Calculated properties

Cr4GaSe8 in #216 by PBEsol → maximum spin magnetic moment on a single atom 0.254 μ_B
SnGeSi6 in #160 by PBE → lattice parameter a 7.987 Å, lattice parameter c 9.755 Å, volumetric mass density 3.326 g/cm3, mean nearest-neighbour (NN) spacing 2.421 Å, shortest center-to-vertex distance in the Ge coordination polyhedron 2.437 Å, distance from germanium to the furthest atom in its first coordination sphere 2.586 Å
ZrTiSi4 in #13 by r2SCAN → average volume per atom 15.3 Å^3/atom
chromium nitride in #139 by PBEsol → lattice parameter a 2.884 Å, lattice parameter c 4.062 Å, volumetric mass density 6.489 g/cm3, mean nearest-neighbour (NN) spacing 2.031 Å, shortest center-to-vertex distance in the N coordination polyhedron 2.031 Å, distance from nitrogen to the furthest atom in its first coordination sphere 2.039 Å; vs measured: CrN (fcc, Fm-3m): density 6.14 g/cm³
rhodochrosite (manganese carbonate) by PBEsol → maximum spin magnetic moment on a single atom 4.121 μ_B; vs measured: ordered moment 5 μB (calcite, for Mn)
WReS2Se2 in #156 by TPSS (remark: doubtful: it includes the strain energy of another functional's geometry) → formation enthalpy -0.39 eV atom⁻¹
antifluorite magnesium silicide by BLYP+D3(BJ) → average volume per atom 20.3 Å^3/atom; vs measured: volume 21.34 Å³/atom (diffraction)
RbLi4La in #191, -3% uniaxial strain along [0001] by LDA → lowest Γ-point phonon frequency excluding acoustic modes (imaginary reported as negative) 41.54 cm⁻¹
Ti3AlN in Pm-3m, +3% uniaxial strain along [110] by PBE → average volume per atom 14.2 Å^3/atom
Cs2Sn2Cl3Br3 in #25, +2.4% biaxial strain in the (001) plane by r2SCAN → distance from bromine to the furthest atom in its first coordination sphere 3.143 Å, strain perpendicular to the (001) plane -2.176 %
LaVNbO6 in #5 by r2SCAN → net spin moment 0.11 Bohr magnetons per atom
SnSb2Te4, two-dimensional (2D) nanosheet by HSE03 → theoretical band gap Eg 0.85 eV